{"compound": "L12 Pd3Au", "method": "r2SCAN meta-GGA", "remark": "the magnetic order is undecided", "largest atomic moment [μB]": 0.25, "magnetisation [T]": 0.14, "size of the spin polarisation at Fermi level [%]": 34, "lead of parallel spins over the best other order [meV per magnetic atom]": 3}
{"compound": "Ti5Re21Si3", "space_group": "R3m, No. 160", "method": "r2SCAN meta-GGA", "theoretical band gap [eV]": 0.00}
{"compound": "Ba2NiPt2", "space_group": "P-3m1, No. 164", "method": "r2SCAN meta-GGA", "volume [Å³ per atom]": 32.0}
{"compound": "iron(II) oxide (FeO)", "space_group": "P-1, No. 2", "observed": "FeO (cubic, Fm-3m): shear modulus = 46.8 GPa (single crystal, isotropic average, zero-pressure intercept of linear fit below 4.7 GPa, GHz ultrasonic interferometry)", "method": "r²SCAN+U+rVV10", "shear modulus [GPa]": 64, "Young's modulus [GPa]": 170}
{"compound": "Ag2Al2TeS3", "space_group": "C2, No. 5", "method": "r²SCAN+rVV10", "shear modulus [GPa]": 17, "Young's modulus [GPa]": 47}
{"compound": "NiIrIn3", "space_group": "P21/m", "system": "(201) surface", "method": "r2SCAN meta-GGA", "remark": "on (201), S next to In and Ir, H to Ni", "energy of H2S's fragments side by side in r2SCAN [eV]": -1.30}
{"compound": "KLiCuPO4", "space_group": "P32, No. 145", "method": "HSE06 hybrid DFT", "volume [Å³ per atom]": 13.3}
{"compound": "Mg3CdSe4", "space_group": "I-42m, No. 121", "system": "As_Se center", "method": "the study of a defect (r²SCAN+rVV10, against HSE06's band edges)", "defect's formation energy in mid-gap, under the growth that favours it [eV]": 1.55}
{"compound": "zirconium silicon selenide (ZrSiSe)", "space_group": "Pnma, No. 62", "observed": "ZrSiSe (P4/nmm): volume = 18.30 Å³/atom (diffraction)", "method": "r²SCAN+rVV10", "volume [Å³ per atom]": 18.8}
{"compound": "MnTi2N3", "space_group": "Cm, No. 8", "method": "r2SCAN meta-GGA", "volume [Å³ per atom]": 10.1}
{"compound": "BaGa2Se4", "space_group": "Cccm", "system": "(010) surface", "method": "r2SCAN meta-GGA", "surface energy [J/m²]": 0.40}
{"compound": "PaOI3", "space_group": "C2/m, No. 12", "method": "r²SCAN+rVV10", "shear modulus [GPa]": 6, "Young's modulus [GPa]": 16}
{"compound": "Li6Ba8Mg2NF23 (110)", "space_group": "Immm, No. 71", "method": "G0W0 from r²SCAN, with the vacuum from r²SCAN", "remark": "about 1.3 eV more on a face of like energy", "electron affinity by G0W0 [eV]": -0.87, "ionisation energy by G0W0 at the most stable face [eV]": 4.32}
{"compound": "aluminum tetraoxycarbide (Al4CO4)", "space_group": "Cc, No. 9", "system": "He_i center", "method": "r2SCAN meta-GGA", "binding energy of one added He atom [eV]": -0.50, "volume that one added He atom takes up [Å³]": 2.8, "change of the cell's net moment with one He atom added [μB]": 0.00}
{"compound": "Ge11RuSi12O48", "space_group": "C2", "method": "HSE06 hybrid DFT", "theoretical band gap with spin-orbit coupling [eV]": 3.02}
{"compound": "GaAlSb2", "space_group": "Pmn21", "method": "DD-r²SCANH with spin-orbit coupling", "excess of the least direct gap over the band gap by DD-r2SCANH [eV]": 0.18}
{"compound": "NiCuH", "space_group": "P4/nmm, No. 129", "method": "r2SCAN meta-GGA", "volume [Å³ per atom]": 8.0}
{"compound": "Lu3GeV7WO24", "space_group": "P1, No. 1", "method": "HSE06 hybrid DFT", "net magnetic moment [μB per atom]": 0.00}
{"compound": "Pt4Cu2ZnAl", "space_group": "P4/mmm", "system": "(112) surface", "method": "r2SCAN meta-GGA", "adsorption energy of H by r2SCAN [eV]": -0.70, "adsorption energy of OH by r2SCAN [eV]": -0.48, "adsorption energy of H less that of OH by r2SCAN [eV]": -0.23}
{"compound": "CdSb2O4", "space_group": "P42/mbc, No. 135", "method": "r2SCAN meta-GGA", "shear modulus [GPa]": 12, "Young's modulus [GPa]": 33}
{"compound": "AlCrO3", "space_group": "R32, No. 155", "method": "HSE06 hybrid DFT", "theoretical band gap [eV]": 5.07}
{"compound": "Ti4Zn2O", "space_group": "Fd-3m, No. 227", "method": "r2SCAN meta-GGA", "formation energy [eV per atom]": -0.97}
{"compound": "LiMgAl3Si9O24", "space_group": "R3, No. 146", "method": "r2SCAN meta-GGA", "volume [Å³ per atom]": 17.6}
{"compound": "tau-Co21Al2B6", "method": "r2SCAN meta-GGA", "shear modulus [GPa]": 93, "Young's modulus [GPa]": 245}